DFT results

| Crystal | Space group | System | Functional | Néel temperature by the fit to orders [K] | experimental value |
|---|---|---|---|---|---|
| MoF3 | R-3c | transition: Néel | r2SCAN+U fit to orders, Monte Carlo | 42 | Néel temperature = 185 K |
| beta-sodium ferrite | - | transition: Néel | r2SCAN+U fit to orders, Monte Carlo | 708 | Néel temperature = 723 K (β, orthorhombic) |
| Ba2NiO3 | Cmcm, no. 63 | transition: Néel | r2SCAN+U fit to orders, Monte Carlo | 182 | - |
| Li3NiMn2F12 | I41md, no. 109 | transition: Néel | r2SCAN+U fit to orders, Monte Carlo | 30 | - |